DFT results

[PET-OMAD-S (machine-learned potential)] Mg2NbN3 (C2/c): highest Γ-point phonon frequency of the simulation cell = 767.5 cm⁻¹
[BEEF-vdW] LaAuSb2 (P4/nmm): volume per atom = 27 Å³/atom [experimental value: volume 25.66 Å³/atom (diffraction)]
[PBEsol] HgZn2Te3 (C2221): transverse elastic wave velocity in the polycrystal = 1.748 km s⁻¹, Debye temperature from elastic constants = 187.6 K
[PBEsol] YMn2Hg (R3m) (remark: doubtful): calculated density = 8.666 g cm⁻³, mean nearest-neighbour distance = 2.645 angstrom, lattice parameter a = 4.174 angstrom, unit-cell edge length c = 15.22 angstrom, mean distance d_avg of the 6 nearest atoms from the Hg site = 2.709 angstrom